Simulation summary

With r2SCAN, we obtain for substitutional Na on the Ca site (20-fold site) in Ca1 Ga1 Ni2 (C2/m) (1 of 9 replaced) a near-Fermi-level density of states (DOS, window half-width ≈ 0.4 eV) of 0.499 states/eV per atom.

Calculations on Fe1 Hg1 Pd6 (P4/mmm) with r2SCAN yield a near-Fermi-level density of states (DOS, window half-width ≈ 0.4 eV) of 0.725 states/eV per atom, a DOS spin polarization near E$_{F}$ of -25.77 % and a highest spin magnetic moment among all atomic sites of 3.508 Bohr magnetons.

With HSE06, we obtain for a neutral Pt vacancy (next to 8 Pt and 4 W) in WPt6Ag (P4/mmm) (32-atom cell) a near-Fermi-level density of states (DOS, window half-width ≈ 0.4 eV) of 0.475 states/eV per atom.

Experiment gives Fe2B (I4/mcm) an ordered moment of 1.9 μB (tetragonal CuAl2-type, for Fe). With LDA, we obtain for CuAl2-type iron hemiboride a near-Fermi-level density of states (DOS, window half-width ≈ 0.4 eV) of 0.737 states/eV per atom, a DOS spin polarization near E$_{F}$ of -26.06 % and a highest spin magnetic moment among all atomic sites of 2.079 Bohr magnetons.

With optB88-vdW, we obtain for substitutional W on the Hf site in dihafnium silicide (I4/mcm) (1 of 16 replaced) a near-Fermi-level density of states (DOS, window half-width ≈ 0.4 eV) of 0.437 states/eV per atom.

With MS0, we obtain for substitutional K on the Cs site in Cl1 Cs2 I5 Nb1 (I4mm) (K doping level: 25%) a near-Fermi-level density of states (DOS, window half-width ≈ 0.4 eV) of 0.649 states/eV per atom.

With r²SCAN+SOC, we obtain for Au1 Nb5 (Cmmm) a near-Fermi-level density of states (DOS, window half-width ≈ 0.4 eV) of 0.897 states/eV per atom.

Calculations on substitutional Zn on the Al site (next to 5 As and 1 P) in Al6 As4 Ga1 P3 (C2/m) (1 of 18 replaced) with GAM yield a near-Fermi-level density of states (DOS, window half-width ≈ 0.4 eV) of 0.382 states/eV per atom.

Calculations on substitutional La on the Sr site (next to 5 Ga and 2 Ge) in Ga3 Ge1 Sr4 (Pmm2) (1 of 16 replaced) with vdW-DF2 yield a near-Fermi-level density of states (DOS, window half-width ≈ 0.4 eV) of 0.767 states/eV per atom.

Calculations on substitutional vanadium on the Mo site (site 2 of 3) in Mo3 Se6 Ta1 Te2 (P3m1) (1 of 9 replaced) with r²SCAN+rVV10 yield a near-Fermi-level density of states (DOS, window half-width ≈ 0.4 eV) of 0.318 states/eV per atom, a DOS spin polarization near E$_{F}$ of -0.62 %, a total spin moment per cell of 2.254 Bohr magnetons and a highest spin magnetic moment among all atomic sites of 0.376 Bohr magnetons.

With LAK, we obtain for L10 NbIr a near-Fermi-level density of states (DOS, window half-width ≈ 0.4 eV) of 0.812 states/eV per atom.

Calculations on a neutral vacant Zn site (6-fold site) in Ni1 O4 Zn2 (Imma) (cell size N$_{atoms}$ = 28) with PBEsol yield a near-Fermi-level density of states (DOS, window half-width ≈ 0.4 eV) of 0.470 states/eV per atom.

With PBEsol, we obtain for C1 In5 P4 (I4/m) a near-Fermi-level density of states (DOS, window half-width ≈ 0.4 eV) of 0.513 states/eV per atom.

With r2SCAN, we obtain for La3MnRu5Sb6 (P2) (far pair) a near-Fermi-level density of states (DOS, window half-width ≈ 0.4 eV) of 0.637 states/eV per atom, a DOS spin polarization near E$_{F}$ of -8.22 %, a total spin moment per cell of 6.987 Bohr magnetons and a highest spin magnetic moment among all atomic sites of 3.935 Bohr magnetons.

Calculations on Te substituting for S in La8P3NS3 (R-3m) (1 in 6) with HISS yield a near-Fermi-level density of states (DOS, window half-width ≈ 0.4 eV) of 0.511 states/eV per atom.

With r²SCAN+SOC, we obtain for substitutional Nb on the Zr site (15-fold site) in Ir1 N1 Zr3 (Cmcm) (1 of 18 replaced) a near-Fermi-level density of states (DOS, window half-width ≈ 0.4 eV) of 0.532 states/eV per atom.

Calculations on Al8 Mg1 Sr3 (R3m) with TM (remark: doubtful) yield a near-Fermi-level density of states (DOS, window half-width ≈ 0.4 eV) of 0.553 states/eV per atom.

With HSE06, we obtain for a neutral C interstitial in Cr2Pd9Sb (P4/mmm) (24-atom cell) a near-Fermi-level density of states (DOS, window half-width ≈ 0.4 eV) of 0.357 states/eV per atom, a DOS spin polarization near E$_{F}$ of 28.94 %, a total spin moment per cell of 15.2 Bohr magnetons and a highest spin magnetic moment among all atomic sites of 3.662 Bohr magnetons.

Calculations on Ir1 Mg4 Pt1 Si2 (P$\bar{6}$m2) with PBEsol yield a near-Fermi-level density of states (DOS, window half-width ≈ 0.4 eV) of 0.185 states/eV per atom.

With HSE12s, we obtain for Al3 Co1 Sc2 (P6$_{3}$/mmc) a near-Fermi-level density of states (DOS, window half-width ≈ 0.4 eV) of 0.383 states/eV per atom.

Calculations on Nb1 P2 Si2 W1 (P4mm) with r2SCAN yield a near-Fermi-level density of states (DOS, window half-width ≈ 0.4 eV) of 0.281 states/eV per atom.

With r2SCAN, we obtain for Mo3 P7 Ta2 W2 (P3m1) a near-Fermi-level density of states (DOS, window half-width ≈ 0.4 eV) of 0.340 states/eV per atom.

Calculations on Al4 Ca1 Mg1 (F$\bar{4}$3m) with vdW-DF-cx yield a near-Fermi-level density of states (DOS, window half-width ≈ 0.4 eV) of 0.534 states/eV per atom.

Calculations on Mo1 Ta6 (R$\bar{3}$m) with r2SCAN yield a near-Fermi-level density of states (DOS, window half-width ≈ 0.4 eV) of 1.114 states/eV per atom.